{"compound": "GeI3", "space_group": "R-3", "method": "rev-vdW-DF2", "V/N [A^3/atom]": 42.4}
{"compound": "L12 TiPd3", "space_group": "Pm-3m", "system": "-1.2% biaxial strain in the (111) plane", "method": "LDA", "V/N [A^3/atom]": 13.8, "observed": "unstrained TiPd3 (Pm-3m): volume = 13.94 Å³/atom (diffraction)"}
{"compound": "HfSnPt₂Se₈", "space_group": "P2/m", "system": "-0.75% biaxial strain parallel to (001)", "method": "rev-vdW-DF2", "V/N [A^3/atom]": 23.4}
{"compound": "YAgSi", "space_group": "P6₃/mmc", "method": "rev-vdW-DF2", "V/N [A^3/atom]": 20.6}